Simulation summary

Compound  Space group  System  Functional  Remark  Result  lab value
double perovskite DyBa₂SbO₆  -  -  DFT (PBEsol)  4f levels left out  calculated energy band gap 3.86 eV  band gap 4.52 eV (UV-Vis reflectance)
LuCuO2  R-3m  temperature: 300  DFT (r2SCAN)  -  lattice contribution to the thermal conductivity at room temperature, maximized over direction (Boltzmann equation, r2SCAN functional) 22.54 W/mK; minimum over directions of the lattice thermal conductivity κl at room temperature from r2SCAN Boltzmann transport 19.74 W/mK; ratio of largest to smallest principal lattice thermal conductivity at room temperature from the phonon Boltzmann equation at the r²SCAN level 1.14; direction-averaged phonon thermal conductivity of the isotopically pure crystal at room temperature from the Boltzmann transport equation with r2SCAN 20.87 W/mK; mean relative spectral width of the phonon modes at room temperature from Boltzmann transport theory at the r²SCAN level 1.5 %; relative coherence contribution to the lattice thermal conductivity at room temperature (BTE, r2SCAN) 0.0 %  -
Bi₂Mg₂Cs  I4/mmm  -  DFT (r2SCAN)  -  enthalpy of formation -0.48 eV atom⁻¹  -
MgSiP2  P-4m2  -  DFT (r2SCAN)  -  magnetic moment per atom 0.00 μB per atom  -
ZnMgCaN₂  P3m1  -  DD-RSH-CAM with spin-orbit coupling  -  calculated DD-RSH-CAM direct–fundamental gap difference Eg,dir − Eg 0.00 eV  -
IrI₂Cl  C2/m  -  r²SCAN+rVV10  -  V/N 29.9 Å³/atom  -
TlBa₄NaN₂  Amm2  -  r²SCAN+rVV10  -  theoretical density 5.37 g cm⁻³; crystal binding energy relative to isolated atoms 3.26 eV atom⁻¹; DOS at EF 0.42 per eV per atom  -
MoMgO₄  Cmcm  -  hybrid DFT (HSE06)  -  calculated energy band gap 5.38 eV  MoMgO4 (C2/m): optical gap 4.97 eV (the energy at which the edge's Urbach tails converge, from 100 to 500 K, by optical absorption, on a single crystal)
tetragonal SiS₂  -  -  r²SCAN+rVV10  -  electron density-of-states effective mass 0.50 m₀; lightest principal electron mass 0.38 m₀; largest principal value of the conduction-band effective mass tensor 0.58 m₀; energy separation to the next conduction band at the CBM 1.27 eV; hole DOS mass 3.08 m₀; minimum eigenvalue of the hole effective-mass tensor 1.28 m₀  -
ZnAgAsO₄  I4̄  -  hybrid DFT (HSE06)  -  calculated smallest direct gap 3.34 eV  -
Rh₂LaP₂  P4/nmm  -  DFT (r2SCAN)  -  enthalpy of formation -1.23 eV atom⁻¹  -
Tl₈Ca₂N  P3̄m1  -  r²SCAN+rVV10  -  enthalpy of formation -0.30 eV atom⁻¹  -
BaBr₂Cl₄  C2/m  -  DFT (r2SCAN)  without LO-TO splitting  top zone-centre optical mode 282 cm^-1  -
Nb₃AsSe₃  P6₃/m  -  r²SCAN+rVV10  -  calculated energy band gap 0.00 eV  -
NbO₄Cl  P2₁  -  r²SCAN+rVV10  -  V/N 14.3 Å³/atom  -
CaLaPb  I4/mmm  -  DFT (PBEsol)  -  enthalpy of formation -0.54 eV atom⁻¹  -